Q: What does HSE give for Rb3NbSe4 in Pnma?
A: The calculated E_gap is 2.8 eV.

Q: What does r²SCAN give for La5Ge3 in P63/mcm?
A: The mean atomic volume is 31 Å³ per atom.

Task: estimate the r²SCAN+U with 3 eV on V result for a Mg8V5O16(1 1 2) slab in P1 (on: cation, u: V 3).
Answer: cation-site CO adsorption energy -0.54 eV

Q: What does r²SCAN give for a β′-MgAg(2 1 0) slab?
A: The E_vac − E_F is 3.9 eV.

Q: What does r²SCAN+rVV10 give for AlAs3O6 in Cc?
A: The mass per unit volume is 3.95 g cm⁻³, the formation energy ΔE_cp relative to the most competing phases is 130 meV atom⁻¹ and the cohesive energy is 4.69 eV per atom.

Q: What does r²SCAN give for the (100) surface of A15 V3Pd in Pm-3n?
A: The surface energy is 2.5 J/m^2.

Task: estimate the HSE result for Ca2CdP2 in Cmc21.
Answer: calculated smallest direct band-gap energy E_g,dir 2.08 eV and calculated E_gap with SO coupling 1.98 eV
Experiment gives it an optical gap of 1.98 eV (at an unstated temperature, by optical measurements).

Q: What does r²SCAN+U give for Co10Ge3O16 in R-3m?
A: The mass per unit volume is 5.94 g cm⁻³ and the formation energy ΔE_cp relative to the most competing phases is -8 meV atom⁻¹.

Q: What does r²SCAN give for Hf4BN3 in Pm-3m?
A: The bulk modulus K is 251 GPa.

Q: What does r²SCAN+U give for LiFeTiO4 in Imma?
A: The mean atomic volume is 11 Å³ per atom.

Q: What does r²SCAN+rVV10 give for Li2CdSnS4 in Pmn21?
A: The formation energy is -1.0 eV per atom.

Q: What does r²SCAN give for layered Li2MnO3 in C2/m?
A: The mass per unit volume is 3.95 g cm⁻³, the formation energy ΔE_cp relative to the most competing phases is -83 meV atom⁻¹ and the cohesive energy is 4.74 eV per atom.
Experiment gives Li2MnO3 (C2/m) a density of 3.868 g/cm³ (monoclinic C/2m, powder, pycnometry).

Q: What does r²SCAN give for InGa2AlO6 in Cm?
A: The mean atomic volume is 11 Å³ per atom.

Q: What does HSE give for SnO in Cmce?
A: The calculated smallest direct band-gap energy E_g,dir is 2.40 eV.
Measurements on SnO (P4/nmm) find a smallest direct gap of 2.27 eV.

Q: What does r²SCAN give for a Ti6ON2(0 0 1) slab in P42/mnm?
A: The surface energy is 2.5 J/m^2.

Q: What does r²SCAN+rVV10 give for La3TiO in Pm-3m?
A: The net spin moment is 0.0 μB/atom.

Task: estimate the r²SCAN result for interstitial F in Ca2PdIn8 in P4/mmm.
Answer: E_bind (single F interstitial) 3.46 eV, ΔV on adding one F atom 16.8 Å^3 and change in the cell's net magnetic moment due to a single fluorine interstitial 0.00 μ_B

Q: What does r²SCAN give for Mg5CdO6 in C2/m?
A: The Wulff shape elongation is 1, the flatness of the equilibrium crystal shape is 1.002, the Wulff area fraction of the main facet family is 67 %, the ⟨γ⟩_Wulff is 0.96 J/m^2, the formation energy of a 5 nm nanoparticle is -2.543 eV per atom and the sphericity of the Wulff shape is 0.81.

Task: estimate the r²SCAN+rVV10 result for Ba4Hf3TiO12 in Im-3m.
Answer: mean atomic volume 14 Å³ per atom

Task: estimate the r²SCAN result for the (331) surface of LiRh2Sb in Fm-3m.
Answer: E_vac − E_F 4.0 eV

Task: estimate the GW (G₀W₀@r²SCAN) result for Ba2ZnP2 in Ibam (start: r²SCAN).
Answer: calculated E_gap 1.4 eV

Q: What does r²SCAN give for a ScFeCo2(02-21) slab in R-3m?
A: The surface energy is 2.2 J/m^2.

Task: estimate the vdW-DF-cx result for Ge3As2Se6 in R-3m.
Answer: mean atomic volume 22 Å³ per atom

Q: What does GGA-PBEsol give for a neutral In-site vacancy in L21 DyAg2In (indium-rich environment)?
A: The E_form is 2.6 eV.